First-principles data

## Si2Se3 (R-3)
HSE06 hybrid DFT results
computed band gap: 2.9 eV

## As₂O₃ (Pnn2, No. 34)
HSE06 hybrid DFT results
computed band gap: 5.3 eV
experimental value: As2O3 (monoclinic, P21/c): band gap = 4.0 eV

## KGa₃Cl₈ (potassium gallium chloride) (P2/c, No. 13)
HSE06 hybrid DFT results
computed band gap: 5.0 eV

## SrLa2O3S (R3m)
HSE06 hybrid DFT results
computed band gap: 4.1 eV

## Mg₂InNbN₄ (magnesium indium niobium nitride) (I4̄2m, No. 121)
HSE06 hybrid DFT results
computed band gap: 3.1 eV

## rock-salt SrO (Fm-3m)
HSEsol results
computed band gap: 4.7 eV
experimental value: band gap = 5.7 eV

## Sr₃Sc₄Zn₁₀ intermetallic (P6̄m2, No. 187)
r2SCAN+rVV10 results
computed band gap: 0.0 eV

## natisite-type Li₂TiGeO₅
HSE06 hybrid DFT results
computed band gap: 5.6 eV

## MgHf₂O₅ (magnesium hafnium oxide) (Cmcm, No. 63)
HSE06 hybrid DFT results
computed band gap: 6.4 eV

## AuZn16Ge8Si8As31 (P1)
r2SCANh results
computed band gap: 0.9 eV

## MgBeS₂ (magnesium beryllium sulfide) (Pna2₁, No. 33)
HSE06 hybrid DFT results
computed band gap: 5.1 eV

## Na₆O(SO₄)₂ (Fm3̄m, No. 225)
HSE06 hybrid DFT results
computed band gap: 4.8 eV

## NaSiO(OH)₃ (P6₃, No. 173)
HSE06 hybrid DFT results
computed band gap: 7.0 eV

## GaSe (P-6m2)
HSE06 hybrid DFT results
computed band gap: 1.9 eV
experimental value: band gap = 2.1 eV (layered bulk, photoluminescence)

## CaAl₂ThO₆ (calcium aluminum thorium oxide) (P2₁/m, No. 11)
r2SCAN meta-GGA results
computed band gap: 5.0 eV

## Li₃CdAsSe (R3̄m, No. 166)
HSE06 hybrid DFT results
computed band gap: 1.8 eV

## wurtz-stannite Li₂CdGeO₄, start: r²SCAN
GW (G0W0@r2SCAN) results
computed band gap: 5.1 eV

## CuTi₈Sn₇F₄₈ (copper titanium tin fluoride) (P4/m, No. 83)
HSE06 hybrid DFT results
computed band gap: 1.6 eV

## MgPtO2(OH)2 (C2/c)
HSE06 hybrid DFT results
computed band gap: 4.2 eV

## Cs16Ag8In7BrCl48 (I4/mmm)
HSEsol results
computed band gap: 1.4 eV

## CaB₃N₄H (P2₁/c, No. 14)
HSE06 hybrid DFT results
computed band gap: 4.6 eV

## Mg₂Sn₂As₃P (C2, No. 5)
HSE06 with spin-orbit coupling results
computed band gap: 1.4 eV

## monoclinic As₂Se₃ (P2₁/c, No. 14)
HSE06 hybrid DFT results
computed band gap: 2.0 eV
experimental value: band gap = 1.99 eV (single crystal, 10 K, electroabsorption)

## Ag₂₃InBAs₇S₃₂ (Cm, No. 8)
r2SCANh results
computed band gap: 1.2 eV